[r²SCAN+SOC] SrBi2S6 (space group P-31m, trigonal), -1% uniaxial strain along [1-100]: calculated band gap Eg = 0.3 eV
[HSE06] wurtzite-derived Mg2PN3, +1% uniaxial strain along [001]: calculated band gap Eg = 5.1 eV [expt.: unstrained Mg2PN3 (Cmc21): optical gap = 5.0 eV (at an unstated temperature, by diffuse reflectance spectroscopy)]
[optB86b-vdW] PtPdGeSi (space group Pmn2_1, orthorhombic): calculated band gap Eg = 0.0 eV
[HSE06] KAlO2 (space group Pna2_1, orthorhombic): calculated band gap Eg = 5.6 eV
[LDA] ZnPtSn (space group F-43m, cubic): calculated band gap Eg = 0.0 eV
[HSE06] SrPb2S3 (space group P-3m1, trigonal), on the lattice of SrPb2Se3: calculated band gap Eg = 1.9 eV
[HISS] LiCu3 (space group R-3m, rhombohedral): calculated band gap Eg = 0.0 eV
[r²SCANh] Cs4BaSr3Bi4 (space group I-42m, tetragonal), -0.8% biaxial strain in the (001) plane: calculated band gap Eg = 1.5 eV
[rev-vdW-DF2] Mg2Cu6C (space group Fm-3m, cubic): calculated band gap Eg = 0.0 eV
[vdW-DF-cx] Li2HgSnTe4 (space group I-42m, tetragonal): calculated band gap Eg = 0.5 eV
[HSE06] In6PSb5 (space group C222, orthorhombic), at 2 GPa: calculated band gap Eg = 0.6 eV
[HSE06] BaCu2GeS3Se (space group P1), -1% biaxial strain in the (100) plane: calculated band gap Eg = 1.8 eV
[vdW-DF-cx] V4NiPd (space group P2/m, monoclinic): calculated band gap Eg = 0.0 eV
[LDA] La2AsTe (space group R-3m): calculated band gap Eg = 0.0 eV
[HSE06] NaLi2AsBr6 (space group R-3, rhombohedral): calculated band gap Eg = 3.9 eV
[PBE0] BiPO4 (space group Cmcm, orthorhombic), at 4 GPa: calculated band gap Eg = 5.9 eV [expt.: BiPO4 (phase not stated) at ambient pressure: band gap = 3.85 eV]
[r²SCAN] LaFe2Si (space group R-3m, rhombohedral): calculated band gap Eg = 0.0 eV
[HSEsol] CaInVF6 (space group P312, trigonal), -2.25% uniaxial strain along [0001]: calculated band gap Eg = 3.2 eV
[r²SCAN+D3(BJ)] 1T-VS2: calculated band gap Eg = 0.0 eV
[HSE06+D3(BJ)] ZrTiVS6 (space group Cm, monoclinic) (remark: doubtful): calculated band gap Eg = 0.3 eV
[LDA] Rb2LuGaBr6 (space group R-3, rhombohedral): calculated band gap Eg = 3.0 eV
[evGW0@r²SCAN] Zn4As2IBr (space group I-4, tetragonal), -1.6% biaxial strain in the (100) plane: calculated band gap Eg = 2.5 eV
[GGA-PBEsol] W3MoC4 (space group Amm2, orthorhombic): calculated band gap Eg = 0.0 eV
[HISS] Zr2AgAl2 (space group P4/mbm): calculated band gap Eg = 0.0 eV
[LDA] PdSnS2 (space group R-3m): calculated band gap Eg = 0.0 eV
[PBEsol+U+SOC] NiIn2S4 (space group C2/m): calculated band gap Eg = 0.5 eV
[v2-sregTM] CaCu2AlS4 (space group I-42m, tetragonal): calculated band gap Eg = 0.0 eV
[DD-PBE0+SOC] BaCaIn2Al2Te8 (space group P422, tetragonal), -2% biaxial strain in the (001) plane: calculated band gap Eg = 1.2 eV
[HSE06] Na3LiSr2O4 (space group Cm, monoclinic), +2% biaxial strain in the (100) plane, other dimensions held: calculated band gap Eg = 4.2 eV
[HSE06] BaMg3O4 (space group Pm-3m, cubic): calculated band gap Eg = 1.6 eV
[HSE06] Ir2PdZn3 (space group P4/mmm): calculated band gap Eg = 0.0 eV
[PBEsol+DMFT] TiRh2Al (space group Fm-3m): calculated band gap Eg = 0.0 eV